Task: estimate the r2SCAN, from the optical spectrum result for Zn6Nd2Ge3 (#189).
Answer: Drude plasma frequency 1.86 eV

Q: What does phonons alone in PBEsol, with the spins held in order, at 300 K give for CoFeP (#62)?
A: The phonon-limited electron mean free path at 300 K is 12.4 nm and the phonon-limited electrical resistivity at 300 K is 52.56 μΩ-cm.

Task: estimate the DFT-r2SCAN result for In4SrLi (#63).
Answer: average volume per atom 25.6 Å³/atom

Q: What does r2SCAN+rVV10 give for a (112) slab of double perovskite ZrMgLa2O6?
A: The ionisation energy is 6.06 eV.

Q: What does Boltzmann equation in r2SCAN+U, with U's mass set to 58.7 give for UCr2O6 (#162) (temperature: 300, grain: 20, mass of: U, mass: 58.7) (remark: without scattering by spins)?
A: The b-axis lattice thermal conductivity κl at T = 300 K from Boltzmann transport theory in r2SCAN+U, with one element assigned a different mass is 31.41 W m-1 K-1, the phonon thermal conductivity in the c direction at 300 K from the BTE with r2SCAN+U force constants and an artificial mass for one element is 30.07 W m-1 K-1 and the r2SCAN+U mean phonon thermal conductivity κph from the Boltzmann transport equation for 20 nm grains at 300 K with the mass of one atomic species altered is 10.55 W m-1 K-1.

Task: estimate the DFT-r2SCAN result for Ti3NiS6 (#148).
Answer: average volume per atom 17.2 Å³/atom
In the lab, it shows a volume of 16.95 Å³/atom (diffraction).

Q: What does r2SCAN+U give for Mo3GdBaKO12 (#5) (remark: the magnetic order is undecided)?
A: The maximum atomic magnetic moment μ_max is 6.89 μB, the magnetization is 0.00 T and the FM stabilisation energy against the most favourable competing order is 0.0 meV per magnetic atom.

Task: estimate the G₀W₀@r2SCAN result for SmI3·9H2O (Pmmn) (remark: 4f levels left out).
Answer: computed minimum direct G0W0 band gap without excitonic effects 7.03 eV

Task: estimate the DFT-r2SCAN result for a (120) slab of Hf5ScSi4 (#38).
Answer: specific surface energy 2.10 J/m^2

Task: estimate the r2SCAN+rVV10 result for Mo2SeS3 (#11).
Answer: ρ_calc 5.41 g cm⁻³, decomposition energy (negative if stable) 3 meV atom⁻¹ and atomisation energy per atom 4.92 eV per atom

Q: What does DFT-r2SCAN give for barium zincate (BaZnO2) (#152)?
A: The BTE-calculated LTC along the a axis at 300 K using r2SCAN is 2.70 W m-1 K-1, the b-axis κl at T = 300 K obtained by solving the BTE with the r²SCAN functional is 2.70 W m-1 K-1, the r2SCAN BTE lattice thermal conductivity along c at 300 K is 3.13 W m-1 K-1, the phonon MFP at 50% of cumulative κL at 300 K from the Boltzmann transport equation with r2SCAN is 41.2 nm, the isotope-pure κph at T = 300 K, averaged over directions (BTE, r2SCAN) is 2.85 W m-1 K-1 and the relative weight of four-phonon processes in the scattering of heat-conducting phonons at 300 K (r2SCAN Boltzmann transport) is 10.0 %.

Task: estimate the DFT-r2SCAN result for InZn2AgTe4 (#121).
Answer: highest hole effective mass in any crystal direction 0.56 m0, splitting between the top two valence bands at the VBM 0.00 eV, minimum energy spacing between the highest and second-highest valence bands near the band edge 0.00 eV and absolute VBM offset between spin channels 0.00 eV